Computed values

In experiments on Ta4AlC3 (P63/mmc), a = 3.09, c = 23.71 Å (β, 413 MAX phase). According to r2SCAN0, Ta4AlC3 MAX phase has an a-axis length of 3.114 angstrom and a unit-cell edge length c of 24.051 angstrom.
At the SCAN level, α-gallium arsenate shows an incompressibility of 38 GPa.
Experiment gives PbFe12O19 (P63/mmc) a = 5.889, c = 23.07 Å. At the r2SCAN0 level, PbFe12O19 (P63/mmc) shows an a-axis length of 5.865 angstrom and a unit-cell edge length c of 22.916 angstrom.
Measurements on CuS (P63/mmc) find a volume of 17.01 Å³/atom (diffraction). According to PET-OMat (a learned potential that was trained on PBE), at its own relaxed structure and not DFT's, covellite copper monosulfide has a volume of 17.1 Å³ per atom.